Computed values

Yb3O4Br (Cmcm, No. 63) by r2SCAN+rVV10 => mean atomic volume 16 Å3/atom
2H-BaMnO3 (P63/mmc, No. 194) by r2SCAN+rVV10 => calculated min. direct gap 2.76 eV
CaCeGa4 (P6/mmm, No. 191) by DFT-r2SCAN => density ρ 5.55 g/cm^3, E_hull (compound itself excluded from the hull) -2 meV per atom, cohesive energy of the solid 3.57 eV atom⁻¹, electronic DOS g(EF) 0.45 per eV per atom
OII-HfO2 by DFT-PBE => calculated VBM–CBM gap 3.5 eV [lab value: HfO2 (phase not stated): band gap = 5.8 eV]
Pb3Hg2S5 (Cmcm, No. 63) by DFT-r2SCAN => net spin moment 0.0 μB per atom
SrZnCl4 (I41/a, No. 88) by r2SCAN+rVV10 => net spin moment 0.0 μB per atom
CdSi4P4Te (P21/m, No. 11) by r2SCAN+rVV10 => mean atomic volume 24 Å3/atom
KAsO3 (P212121, No. 19) by DD-r2SCANH with spin-orbit coupling => calculated VBM–CBM gap 8.1 eV
W2Mo3Te6Cl6 (P1, No. 1) by r2SCAN+rVV10 => mean atomic volume 25 Å3/atom
CuCdO2Br (Cmcm) by r2SCANh => mean atomic volume 16 Å3/atom
rock-salt SrPo by DFT-HSE06 => calculated min. direct gap 2.41 eV
Rb2TeSe4 (C2/m, No. 12), gap: G0W0, wavelength: 589, thickness: 500 by r2SCAN+rVV10 with independent particles and G0W0's gap, where absorption reaches 1 per μm (remark: by direct transitions alone, 0.12 eV above the indirect gap) => absorption onset (α = 1 μm⁻¹) 2.09 eV
Cs3OI (Pm-3m, No. 221) by DFT-HSE06 => calculated min. direct gap 1.64 eV
CuMgMn3Ti3O12 (P1) by DFT-r2SCAN => E_hull (compound itself excluded from the hull) 48 meV per atom
TiCrB4 (Pmma) by DFT-r2SCAN => heat of formation -0.7 eV atom⁻¹
Tl2PdCl4 (P4/mmm, No. 123) by DD-r2SCANH with spin-orbit coupling => calculated VBM–CBM gap 2.8 eV
Ba3NiTa2O9 (P-3m1, No. 164) by DFT-PBE => density ρ 7.81 g/cm^3, E_hull (compound itself excluded from the hull) 0 meV per atom, cohesive energy of the solid 6.37 eV atom⁻¹ [lab value: density = 8.017 g/cm³ (1:2 ordered hexagonal perovskite, theoretical density from lattice parameters)]
Zr2Cu4Ga (R-3m, No. 166) by DFT-r2SCAN => net spin moment 0.0 μB per atom
W3MnB4 (Pmm2), no spin by DFT-r2SCAN => elastic shear modulus 176 GPa, Young's modulus 451 GPa
Ho3Pd3GaGe2 (P-62m, No. 189) by DFT-PBE => density ρ 9.84 g/cm^3, E_hull (compound itself excluded from the hull) 6 meV per atom, electronic DOS g(EF) 0.53 per eV per atom
MoO3-II by r2SCAN+U => mean atomic volume 13 Å3/atom [lab value: MoO3 (Pnma): volume = 12.68 Å³/atom (293 K, diffraction)]
Cs2CdIBr3 (P21/m, No. 11) by HSE06 with spin-orbit coupling => difference between the minimum direct gap and the fundamental gap (HSE06+SOC) 0.00 eV
BaCd2TlSb3 (Imm2, No. 44) by DFT-HSE06 => calculated VBM–CBM gap 0.4 eV
ZnCo3S4 (I-42m) by DFT-HSE06 => HSE06 band gap 2.52 eV